When neutral interstitial Rb (Rbᵢ) in Rb₄CuSi₂O₇ [P1̄] (pure-element reservoirs, 28-atom supercell) is calculated with MACE-MPA-0 (machine-learned potential), the ΔE_f is 0.18 eV.

We ran SOGGA on enargite-type copper selenophosphate and found that its computed E_LUMO − E_HOMO is 0.067 eV.

When the (100) surface of Pd8CuIn2 [C2/m] (6.7 Å film) is calculated with r2SCAN, the average nearest-neighbor distance is 2.658 Å, the slab thickness d between the centres of the outermost atoms is 5.619 Å and the minimum interatomic distance is 2.612 Å.

We ran PBEsol on Sr₈TeSe₃H₈ [C2/m] (remark: doubtful: it relaxed to a cell whose proportions differ from the given one's by over 8%) and found that its electron band mass is 0.40 m0.

We ran PBEsol on the (100) BaSr₈Ca₄ surface [I4/m] (22.1-Å-thick slab) and found that its E_surf is 0.47 J/m2.

When the (110) surface of WPd5Cu4 [P4/mmm] (5.9 Å film) is calculated with PBEsol, the E_surf is 2.08 J/m2.

We ran r2SCAN on the (110) CuI₂Br surface [P2₁/m] (11.2-Å-thick slab) and found that its average nearest-neighbor distance is 2.457 Å, its slab thickness d between the centres of the outermost atoms is 11.21 Å and its minimum interatomic distance is 2.278 Å.

We ran r2SCAN on Y₈P₃Se₄S [R3̄m] and found that its a is 8.020 Å and its unit-cell edge length c is 20.03 Å.

When In substituting for Pb (site 1 of 4) in Pb7S5Se2 [C2/m] (1 in 21) is calculated with PBEsol, the energy of substitution is 0.54 eV.

We ran r2SCAN on a (112̄0) slab of BaLa₃ (≈11 Å thick, Ba → Sr substitution at the outermost Ba sites) and found that its computed bandgap is 0.00 eV.

When Sc substituting for Hf in HfMoFe4 [F-43m] (1 in 4) is calculated with TM (remark: doubtful), the total magnetization of the cell is 28.73 Bohr magnetons.

When Cu₂FeSiS₄ [Pmn2₁] is calculated with r2SCAN, the largest atomic spin magnetic moment is 3.314 Bohr magnetons. Experiment gives it an ordered moment of 2.9 μB (for Fe, give or take 0.1, at 2 K, by neutron diffraction, on a powder).